With DFT-HSE06, we obtain for orthorhombic In5GaAs3Sb3 (Pmm2) (-0.75% biaxial strain parallel to (100)) a calculated Eg of 0.23 eV.

With DFT-HSE06, we obtain for rhombohedral yttrium molybdenum oxide (Y3MoO6) (R-3) (+3% biaxial strain parallel to (10-10)) (remark: doubtful: a missing or small moment may come from starting with too little spin, or none) a calculated Eg of 1.31 eV.

Calculations on monoclinic C5FeO5 (C2/c) (+2% biaxial strain parallel to (001)) with GW (G₀W₀@r²SCAN) yield a calculated Eg of 6.40 eV.

With DFT-PBEsol, we obtain for tetragonal intermetallic PdFe4Co4Ni (P4mm) a calculated Eg of 0.00 eV.

Calculations on CuNCO (P21/m) (-0.75% biaxial strain in the (001) plane) with evGW@r²SCAN yield a calculated Eg of 5.44 eV.

Calculations on tetragonal tin germanide (SnGe7) (P-4m2) with HSEsol yield a calculated Eg of 0.22 eV. Experiment gives SnGe7 (alloy, Fd-3m) a band gap of 0.49 eV (film, 4 K, photoluminescence peak).

With DFT (LDA), we obtain for Ag2As2SeS (Pc) a calculated Eg of 0.00 eV.

Calculations on orthorhombic Mg2AlSbN4 (Pmn2_1) ([001] axis strained uniaxially by +1.5%) with OFR2 yield a calculated Eg of 1.76 eV.

Calculations on orthorhombic copper silver aluminum telluride (CuAgAl2Te4) (Ama2) with DFT-HSE06 yield a calculated Eg of 0.28 eV.

With GW (G₀W₀@HSE06), we obtain for Rb2CdPbTe4 (P4/nbm) a calculated Eg of 0.92 eV.

Calculations on cubic perovskite BaNbO3 (Pm-3m) (at 12 GPa) with vdW-DF3-opt2 yield a calculated Eg of 0.00 eV.

Calculations on monoclinic palladium nickel germanide (PdNiGe2) (P2_1/m) ([001] axis strained uniaxially by -1.2%) with DFT-HSE06 yield a calculated Eg of 0.00 eV.